First-principles data

Compound  Symmetry  Method  Remark  Calculated bandgap energy [eV]  measured
Ba2AgScO4  P4/mmm, tetragonal  DD-r2SCANH with spin-orbit coupling  -  3.8  -
GdFe4Ga8  I4/mmm, tetragonal  r2SCAN meta-GGA  -  0.0  -
ScAl7N8  Cm, monoclinic  HSE06 hybrid DFT  -  5.4  -
SnGe3O8  Immm, orthorhombic  r2SCANh  -  3.2  -
Sr4CdO5  I4/m, tetragonal  HSE06 hybrid DFT  -  3.7  -
Mg2Cd3TeS4  Cm, monoclinic  r2SCAN+rVV10  -  1.4  -
wurtzite-stannite Cu2MgSiS4  -  DD-RSH-CAM with spin-orbit coupling  -  3.8  band gap = 3.2 eV (orthorhombic)
tetragonal GeO2  -  DD-r2SCANH with spin-orbit coupling  -  5.0  band gap = 4.68 eV (rutile)
BiSb  R3m, rhombohedral  HSE06 hybrid DFT  -  0.1  -
Ti6TaRh5  Immm, orthorhombic  r2SCAN meta-GGA  -  0.0  -
Ga2SiTe  I-42d, tetragonal  an optimally tuned hybrid with spin-orbit coupling  -  1.2  -
wurtzite-kesterite Ag2ZnSiS4  -  r2SCAN+rVV10  -  2.2  optical gap = 3.28 eV (at an unstated temperature, by diffuse reflectance spectroscopy)
Al2SeO6  P42/mnm, tetragonal  HSE06 hybrid DFT  -  3.8  -
Nd3B2N3  Cmmm  r2SCAN meta-GGA  4f levels left out  0.0  -
antifluorite Mg2Ge  Fm-3m  DD-r2SCANH with spin-orbit coupling  -  0.6  band gap = 0.54 eV (polycrystal)
B4C  Cm  HSE06 hybrid DFT  -  3.8  B4C (R-3m): band gap = 2.09 eV (optical measurements)
Ca3Zr2O7  Cmcm, orthorhombic  HSE06 hybrid DFT  -  5.0  -
Ba2SrTeO6  R-3  HSE06 hybrid DFT  -  5.3  -
Sc5Sb3  P63/mcm  r2SCAN meta-GGA  -  0.0  -
A15 Mo3Al  -  r2SCAN meta-GGA  -  0.0  band gap = 0 eV (a metal, no gap)
zincblende BP  F-43m, cubic  HSE06 hybrid DFT  -  1.9  band gap = 2.0 eV (zinc blende)
B2S2O9  C2, monoclinic  HSE06 hybrid DFT  -  9.1  -
NaGd4S5  R-3m, rhombohedral  HSE06 hybrid DFT  -  0.0  -
Y3GaS6  Cmc21, orthorhombic  G0W0 with spin-orbit coupling  -  3.5  band gap = 2.88 eV (powder, optical absorption edge)
Sr3Ga2P4  C2/c  HSE06 hybrid DFT  -  1.8  -
Si(SeO4)2  C2/c, monoclinic  r2SCAN+rVV10  -  3.8  -
BaTa4O6  P4/mmm, tetragonal  HSE06 hybrid DFT  -  0.0  -
Ga4Sb3As  I-42m  DD-r2SCANH with spin-orbit coupling  -  0.6  GaAs0.25Sb0.75 (alloy, F-43m): band gap = 0.68 eV (polycrystal, 300 K, optical)
Ni5O8  R-3m, rhombohedral  r2SCAN+U  -  0.9  -
Sb2TeS2  R-3m, rhombohedral  HSE06+D3  -  1.1  -
Mg2CdSe3  Cc, monoclinic  G0W0 with spin-orbit coupling  -  3.4  -
Sr3Ga2O6  I4/mmm, tetragonal  r2SCAN meta-GGA  -  1.8  -